Computed values

crystal, space group, case, functional, remark, result, expt.
CaZrSiGeO7, No. 1, -, rigid-ion Morse (force field), -, atomic volume 13.1 Å^3/atom, -
Zr4Pt2NiPd, P1, P1 order with 56% unlike pairs, GGA-PBEsol, -, atomic volume 18.0 Å^3/atom, -
α-titanium, -, +2.25% [0001]/[11-20] shear strain, r²SCAN, -, mean NN distance 2.847 Å; minimum distance from Ti to its nearest neighbors 2.847 Å; maximum first-shell Ti–neighbour separation r_max 2.935 Å, -
PtNiCu2Al6 intermetallic, No. 156, -, EAM (force field), -, B0 85 GPa, -
indium copper aluminum germanide In3CuAl3Ge2, No. 189, -, HSE, -, B0 66 GPa, -
ScHfGa4, F-43m, -, GGA-PBEsol, -, atomic volume 16.6 Å^3/atom, -
Bi2Ge2O7, No. 12, -, LAK, -, median ħω of optical transitions 7.462 eV, -
scrutinyite-type stannic oxide, -, -3% (100) biaxial strain, SOGGA, -, atomic volume 11.6 Å^3/atom, unstrained SnO2 (P42/mnm): volume = 11.92 Å³/atom (diffraction)
CrSn intermetallic, No. 19, -, r²SCAN, -, enthalpy of formation 0.19 eV atom⁻¹, -
francium zinc phosphide Fr4ZnP2, No. 166, -, GGA-PBEsol, -, harmonic mean of the directional hole effective masses 0.852 m_0; Hill-averaged shear modulus GH 6.93 GPa; isotropic Young's modulus in the Voigt–Reuss–Hill (VRH) scheme 17.95 GPa; c11 25.09 GPa; c12 10.80 GPa, -
KInSe2, R-3m, -, SevenNet-l3i5 (machine-learned potential), -, B0 33 GPa, -
Fe5Pt6Pd intermetallic, No. 65, ISPIN = 1, GGA-PBEsol, -, lattice constant a 3.726 Å; b-axis length 11.27 Å; c 7.384 Å; crystallographic density Dx 16.67 g/cm3; mean NN distance 2.560 Å, -
carbon diselenide, No. 62, -, r2SCAN+D3(BJ), -, electron effective mass 1.27 m_0, -
C6H11NO2, P-1, "+1.5% uniaxial strain along [010], other dimensions held", rVV10, doubtful: a label or description may not fit the structure that was computed, electron effective mass 2.71 m_0, -
TaMo3O8, R-3, -, HSE, doubtful: the result may have an error that comes from the set-up or the analysis, maximum local spin moment 1.591 μ_B, -
BaZnHgGa2, Imm2, -, DFT-LDA, -, calculated band gap Eg 0.00 eV, -
MnFeNi4Ga2, P4/mmm, "+3% uniaxial strain along [001], other dimensions held", HISS, doubtful: it relaxed to a cell whose proportions differ from the given one's by over 8%, total magnetic moment per atom 1.18 Bohr magnetons per atom, -
Hf5ZrMnMg5, Imm2, -, HSE, doubtful: it includes the strain energy of another functional's geometry, enthalpy of formation 0.26 eV atom⁻¹, -
TiAu2Ga intermetallic, No. 123, -, r²SCAN, -, atomic volume 16.9 Å^3/atom, -
barium lead tin oxide BaPbSn2O6, No. 38, -, SevenNet-l3i5 (machine-learned potential), -, atomic volume 14.5 Å^3/atom, -
Gd3Se2F4, No. 139, -, GGA-PBEsol, -, average DOS within approximately ±0.2 eV of the Fermi level 2.900 states/eV per atom; spin polarization around the Fermi energy -98.23 %; Hill-averaged shear modulus GH 38.20 GPa; isotropic Young's modulus in the Voigt–Reuss–Hill (VRH) scheme 99.90 GPa; c11 149.1 GPa; c12 60.89 GPa, -
Na2InGaTe4, Amm2, -, HSE, -, crystallographic density Dx 4.243 g/cm3; mean NN distance 2.780 Å, -
cesium rubidium osmium oxide CsRbOsO4, No. 82, I-4 atomic arrangement with 78% mixed pairs, r²SCAN, -, enthalpy of formation -1.46 eV atom⁻¹, -
IrFeZn6, Pmm2, -, r²SCAN, not the ground state, crystallographic density Dx 9.864 g/cm3; mean NN distance 2.584 Å; lattice constant a 4.264 Å; b-axis length 5.225 Å; c 4.839 Å; mean distance between the iron site and the 12 closest atoms 2.669 Å, -